DFT results

## L12 Pt3Zn (Pm-3m, cubic), under uniaxial strain of +3% in the [001] direction, other dimensions fixed
PBE results
remark: doubtful
mean Fermi velocity: 3.927 10⁵ m/s

## Ti2PtCo (P4/mmm, tetragonal)
PBEsol results
remark: doubtful
mean Fermi velocity: 3.042 10⁵ m/s

## ordered Mg0.75Hg0.25 (Pm-3m, cubic)
PBEsol results
remark: doubtful
mean Fermi velocity: 10.04 10⁵ m/s

## hcp Mg (P63/mmc, hexagonal)
LDA results
mean Fermi velocity: 10.04 10⁵ m/s

## ZrNbSi2 (Pmmm, orthorhombic)
vdW-DF-cx results
mean Fermi velocity: 5.204 10⁵ m/s

## VMn (Pm-3m, cubic)
WC results
mean Fermi velocity: 5.618 10⁵ m/s

## L12 Fe3Ni (Pm-3m, cubic)
PBEsol results
remark: doubtful
mean Fermi velocity: 2.471 10⁵ m/s

## PdSb (F-43m)
RPBE results
remark: doubtful
mean Fermi velocity: 7.482 10⁵ m/s

## B2 TiRu (Pm-3m, cubic)
LDA results
remark: doubtful
mean Fermi velocity: 6.829 10⁵ m/s

## TiTaRu2 (Fm-3m)
PBE results
mean Fermi velocity: 3.352 10⁵ m/s
shear modulus (Hill average): 73.88 GPa
Young's modulus (Hill average): 200.6 GPa
elastic constant C11: 311.1 GPa
elastic constant C12: 196.4 GPa
elastic constant C44: 87.51 GPa

## AgPt3 (Pm-3m, cubic), lattice fixed to that of AgAl3
r²SCAN+rVV10 results
remark: doubtful
mean Fermi velocity: 3.884 10⁵ m/s

## body-centered cubic Ag
LDA results
mean Fermi velocity: 13.97 10⁵ m/s
elastic constant C11: 126.7 GPa
elastic constant C12: 139.1 GPa
elastic constant C44: 76.18 GPa

## CsCl-type CdAg, lattice fixed to that of MgAg
LDA results
remark: doubtful
mean Fermi velocity: 15.01 10⁵ m/s

## D03 Fe3Ge
r2SCAN results
mean Fermi velocity: 4.041 10⁵ m/s
spin polarisation near the Fermi level: -43.06 %
largest spin moment on one atom: 2.617 μB
expt.: Fe3Ge (Pm-3m): ordered moment 2.2 μB (for Fe, by magnetisation measurements)

## AuCu3-type ScIn3, lattice fixed to that of YIn3
rSCAN results
remark: doubtful
mean Fermi velocity: 6.110 10⁵ m/s

## L12 CuNi3, pressure: 2 GPa
LDA (VWN) results
mean Fermi velocity: 2.446 10⁵ m/s
largest spin moment on one atom: 0.437 μB

## HfN (P63/mmc, hexagonal), +1.6% [0001] uniaxial strain
PBEsol results
remark: doubtful
mean Fermi velocity: 6.412 10⁵ m/s

## gamma-TiCu (P4/nmm)
PBE results
remark: doubtful
mean Fermi velocity: 3.804 10⁵ m/s

## CoIr (R-3m, rhombohedral)
PBEsol results
remark: not the ground state
mean Fermi velocity: 4.056 10⁵ m/s
largest spin moment on one atom: 1.285 μB
Drude plasma energy (mean over directions): 7.897 eV
Drude plasma energy (in the basal plane): 8.060 eV
Drude plasma energy (along c): 7.561 eV

## L12 Au3Cu, (001) biaxial strain, ε∥ = +1.5%, ε⊥ = 0
PBE results
mean Fermi velocity: 8.995 10⁵ m/s
mean in-plane stress, positive in tension: 4.089 GPa

## PdAu3 (Pm-3m, cubic), lattice fixed to that of NiAu3
SCAN results
remark: doubtful
mean Fermi velocity: 10.05 10⁵ m/s

## YCl (R-3m, rhombohedral)
r²SCAN+D3(BJ) results
mean Fermi velocity: 0.958 10⁵ m/s

## WHfCSi (R3m, rhombohedral)
PBEsol results
mean Fermi velocity: 3.899 10⁵ m/s

## L12 Cu3Ag (Pm-3m)
rVV10 results
remark: doubtful
mean Fermi velocity: 8.636 10⁵ m/s

## BaGe (Cmcm, orthorhombic), under uniaxial strain of +2% in the [001] direction, other dimensions fixed
PBE results
remark: doubtful
mean Fermi velocity: 3.218 10⁵ m/s

## delafossite PdCoO2 (R-3m), -0.5% uniaxial strain along [11-20]
PBEsol results
mean Fermi velocity: 4.837 10⁵ m/s
energy relative to the unstrained cell: 0.251 meV/atom
uniaxial stress, positive in tension: -1.359 GPa

## Au (Im-3m)
LDA results
mean Fermi velocity: 14.21 10⁵ m/s
elastic constant C11: 183.2 GPa
elastic constant C12: 193.9 GPa
elastic constant C44: 76.17 GPa

## WC-type VN
LDA results
mean Fermi velocity: 2.429 10⁵ m/s

## YAl3 (Fm-3m, cubic)
WC results
remark: doubtful
mean Fermi velocity: 7.336 10⁵ m/s

## TiCd (P4/nmm)
r2SCAN results
remark: doubtful
mean Fermi velocity: 3.668 10⁵ m/s

## ScBN2 (P4/mmm, tetragonal)
SCAN results
mean Fermi velocity: 4.601 10⁵ m/s

## B2 TiNi (Pm-3m)
PBE results
remark: doubtful
mean Fermi velocity: 3.329 10⁵ m/s